Calculated properties

formula & space group & theory & result & experimental value \\
\hline
ThSnI$_6$ & P$\bar{3}$1c & HSE06 & calculated least direct gap 2.64 eV & - \\
Na2TlAgBr4 & P4/mmm & HSE06 & calculated least direct gap 2.38 eV & - \\
NaBF$_4$ & I4$_1$/a & HSE06 & calculated least direct gap 10.62 eV & - \\
LaAcBr$_4$F$_2$ & P$\bar{6}$m2 & HSE06 & calculated least direct gap 5.04 eV & - \\
Ruddlesden-Popper Cs$_2$CdCl$_4$ & - & HSE06 & calculated least direct gap 5.06 eV & - \\
Ge$_2$SeS & Pmc2$_1$ & HSE06 & calculated least direct gap 1.68 eV & Ge2SeS (alloy, Pnma): smallest direct gap = 1.38 eV (polarised absorption and photoreflectance) \\
Cs$_2$NaPO$_4$ & P2$_1$/m & HSE06 & calculated least direct gap 6.22 eV & - \\
SnS$_2$O$_6$F$_2$ & P2$_1$/c & HSE06 & calculated least direct gap 5.80 eV & - \\
RbNaZn$_2$P$_2$ & Pmma & HSE06 & calculated least direct gap 1.36 eV & - \\
HfNI & P2$_1$/m & HSE06 & calculated least direct gap 3.29 eV & - \\
Na$_2$S$_5$ & R$\bar{3}$ & r2SCAN & calculated least direct gap 1.92 eV & - \\
Bi4O7 & P212121 & HSE06 & calculated least direct gap 2.02 eV; calculated band gap with spin-orbit coupling 1.86 eV & Bi4O7 (P-1): band gap = 1.82 eV (powder, UV-vis diffuse reflectance), band gap = 1.89 eV (optical gap quoted from earlier work) \\
Cs2HgNiCl6 & I4/mmm & HSE06 & calculated least direct gap 2.66 eV & - \\
BaO & P6$_3$/mmc & HSE06 & calculated least direct gap 3.51 eV; density 5.16 g/cm³ & BaO (Fm-3m): density = 5.992 g/cm³; BaO (NaCl type, Fm-3m): smallest direct gap = 3.98 eV (single crystal, 2 K, direct gap at X point) \\
HfTiO4 & P21/c & r2SCAN & calculated least direct gap 3.40 eV & - \\
NaLi$_2$SF & P4/mmm & HSE06+D3 & calculated least direct gap 5.10 eV; density 2.33 g/cm³; energy above competing phases 141 meV/atom & - \\
CeCrF6 & R-3 & r2SCAN+U & calculated least direct gap 1.03 eV & - \\
Rb$_2$Sn$_2$S$_5$ & Cmcm & HSE06 & calculated least direct gap 3.20 eV & - \\
PTeI & P3m1 & HSE06 & calculated least direct gap 1.25 eV & - \\
CsClF$_2$ & R$\bar{3}$m & HSE06 & calculated least direct gap 5.72 eV; density 2.76 g/cm³; energy above competing phases -77 meV/atom & - \\
AgTiOF3 & Pc & HSE06 & calculated least direct gap 3.78 eV & - \\
BSeS & Aea2 & HSE06 & calculated least direct gap 1.62 eV & - \\
CsHBr$_2$ & I4/mcm & PBE0 & calculated least direct gap 6.37 eV; density 3.40 g/cm³ & - \\
AcBO$_3$ & R3m & r2SCAN+rVV10 & calculated least direct gap 5.29 eV & - \\